Calculated properties

1. Ta3SeS8 (#11): vdW-DF-cx ρ 6.72 g cm⁻³, electronic DOS g(E_F) 0.236 per eV per atom
2. Hf2Rh5PtB (#8): r2SCAN net magnetization 0.00 μ_B/atom
3. aluminum orthoniobate (#109), temperature: 300: r2SCAN lattice thermal conductivity along the c axis at room temperature (BTE, r2SCAN) 5.54 W/mK [experiment: AlNbO4 (C2/m): thermal conductivity 2 W/(m K) (polycrystal, 90.6% dense, 298 K, laser flash with DSC heat capacity)]
4. orthorhombic lithium titanium oxyphosphate: r2SCAN modulus of rigidity 66 GPa, Young's modulus 165 GPa